We ran r²SCAN on KTaO3 (Pm-3m) (+1.5% uniaxial strain along [110]) and found that its volume is 13 Å³ per atom. In experiments on unstrained KTaO3 (Pm-3m), the volume is 12.69 Å³/atom (298 K, diffraction). We ran LDA on ZrRuAg2 (I4/mmm) and found that its volume is 16 Å³ per atom. When tetragonal Fe2Ni3 (I4/mmm, no. 139) is calculated with MACE-MPA-0 (machine-learned potential), the volume is 11 Å³ per atom. When Ba2CuO3 (Immm) (-0.5% uniaxial strain along [001]) is calculated with r²SCAN, the volume is 17 Å³ per atom. When monoclinic Al3P2As (Cm, no. 8) is calculated with r²SCAN, the volume is 21 Å³ per atom. We ran r²SCAN on Pb4ZnS4Se (R3m) and found that its volume is 32 Å³ per atom. We ran r2SCAN+rVV10 on rhombohedral TiAlO3 (R-3, no. 148) and found that its volume is 9 Å³ per atom. When tetragonal MoPt2 (I4/mmm, no. 139) is calculated with MACE-MPA-0 (machine-learned potential), the volume is 16 Å³ per atom. In the lab, MoPt2 (Immm) shows a volume of 15.06 Å³/atom (diffraction). When rhombohedral InRhTe2 (R-3m, no. 166) is calculated with optB88-vdW, the volume is 30 Å³ per atom. When orthorhombic Ba2Mg3CdSb4 (C222, no. 21) is calculated with r²SCAN, the volume is 31 Å³ per atom. We ran r²SCAN on monoclinic YO2 (C2/m, no. 12) and found that its volume is 13 Å³ per atom. Experimentally, YO2 (P21/c) has a volume of 17.16 Å³/atom (diffraction). We ran PBEsol on monoclinic WInO4 (P21/c, no. 14) and found that its volume is 12 Å³ per atom.